Computed values

| crystal | space group | system | method | result | experimental value |
|---|---|---|---|---|---|
| FeSbO4 (iron(III) antimonate) | No. 109 | - | vdW-DF | largest single-site spin moment (m_max) 3.728 μ_B | - |
| Ru3CoCu6Al2 | Cm | +1.5% uniaxial strain along [010] | HSE | DOS within ~0.4 eV of EF 0.340 states/eV per atom; spin polarization around the Fermi energy -13.17 %; largest single-site spin moment (m_max) 2.221 μ_B | - |
| orthorhombic germanium(II) sulfide | - | - | rev-vdW-DF2 | hole eff. mass (directional harmonic avg.) 0.447 m_0; median optical transition energy E_med 3.651 eV | hole mass 2.44 m_e (orthorhombic layered, along c, 77 K, ARPES) |
| SrLi2O2 | No. 141 | - | MACE-MPA-0 (machine-learned potential) | elastic stiffness constant C44 36.96 GPa; Hill-averaged Poisson ratio 0.252; isotropic aggregate VP 5.897 km s⁻¹; aggregate shear-wave velocity VS 3.397 km s⁻¹; elastic Debye temperature θD 464.9 K | - |
| Ti2FeCoSb2 | No. 160 | - | SevenNet-0 (machine-learned potential) | elastic stiffness constant C44 41.22 GPa; Hill-averaged Poisson ratio 0.346; isotropic aggregate VP 4.831 km s⁻¹; aggregate shear-wave velocity VS 2.341 km s⁻¹; elastic Debye temperature θD 304.0 K | - |
| Ag2AlGaSSe3 | P1 | - | M06-HF | calculated direct band gap 7.280 eV | - |
| Sc6S | No. 162 | - | TASK | DOS within ~0.2 eV of EF 1.043 states/eV per atom | - |
| Ti4CrCN4 | No. 107 | - | HSE | largest single-site spin moment (m_max) 2.614 μ_B | - |
| In5AlN4Sb2 | P3m1 | - | PET-OMAD-S (machine-learned potential) | ΔEf -0.1 eV/atom | - |
| Sr3Rh7Cu2 | No. 166 | at 5 GPa | BEEF-vdW | DOS within ~0.4 eV of EF 1.109 states/eV per atom | - |
| Fe6BSi2 | No. 189 | - | MS-PBEl | calculated band gap 0.0 eV | - |
| TiB12 | No. 225 | on the lattice of HfB12 | r²SCAN | mean NN distance 1.755 angstrom; average distance from the Ti site to its 24 nearest neighbors 2.736 angstrom | - |